Computed values

We ran r2SCAN meta-GGA on WMoS2Se2 (P-6m2, hexagonal) (-4.5% (0001) biaxial strain, out-of-plane dimension fixed) and found that its computed E_gap is 0.92 eV. In experiments on WMoS2Se2 (alloy, P63/mmc), the optical gap is 1.74 eV (nanostructure, UV-Vis absorbance).
When the vanadium tantalum carbide VTaC2 (P-6, hexagonal) (at a pressure of 5 GPa) is calculated with DFT (PBEsol), the computed E_gap is 0.00 eV.
We ran DFT (PBE) on the hafnium titanium molybdenum nitride Hf2TiMoN4 (R3m, rhombohedral) (+2.25% isotropic strain within the (11-20) plane) and found that its computed E_gap is 0.00 eV.
When cubic SrSnO3 (Pm-3m) is calculated with HSEsol, the computed E_gap is 3.06 eV. Experimentally, SrSnO3 (Pnma) has a band gap of 3.9 eV (powder, 295 K, UV-Vis-NIR reflectance).
We ran HSE06@PBE on ferroelectric lithium niobate (R3c, rhombohedral) and found that its computed E_gap is 5.45 eV. In the lab, LiNbO3 (R3c) shows a band gap of 4.0 eV (trigonal).
When tetragonal magnesium fluoride is calculated with GW (G₀W₀@LDA), the computed E_gap is 11.77 eV. Experimentally, it has a band gap of 12.4 eV (reflectance).
When CdGa2Se4 (cadmium gallium selenide) (Fmm2, orthorhombic) is calculated with HSE06@PBE, the computed E_gap is 1.78 eV. Experimentally, CdGa2Se4 (defect chalcopyrite, I-4) has a band gap of 2.43 eV (298 K).
We ran r2SCAN+rVV10 on an isolated sheet of ZrNBr (zirconium nitride bromide) (under an in-plane biaxial strain of -2%) and found that its computed E_gap is 2.46 eV.
We ran HSE06@PBE on WSeTe (P-6m2, hexagonal) (-1% isotropic strain within the (0001) plane) (remark: doubtful: the step to a band edge, which was taken from another method's bands, may not hold here) and found that its computed E_gap is 1.18 eV.
When Sc2Ga2AlN5 (R3m) is calculated with r2SCAN meta-GGA, the computed E_gap is 1.15 eV.
When MoVSe4 (Pc) (on the lattice of ZrVSe4) is calculated with DFT (PBE), the computed E_gap is 0.00 eV.
We ran DFT (PBE) on the indium cobalt antimonide InCo2Sb (P-6m2, hexagonal) and found that its computed E_gap is 0.00 eV.
We ran DFT (PBEsol) on NbC (niobium carbide) (P63mc, hexagonal) and found that its computed E_gap is 0.00 eV. Experiment gives NbC (Fm-3m) a band gap of 0 eV (a metal, no gap).
When Mo3WS5Se3 (P3m1, trigonal) (-1.6% isotropic strain within the (0001) plane) is calculated with HSE06@PBE, the computed E_gap is 1.09 eV.
We ran DFT-LDA on the scandium indium nitride Sc4InN5 (R-3m, rhombohedral) and found that its computed E_gap is 0.38 eV.
We ran LAK on the copper thallium selenide Cu2TlSe2 (I4/mmm, tetragonal) and found that its computed E_gap is 0.00 eV.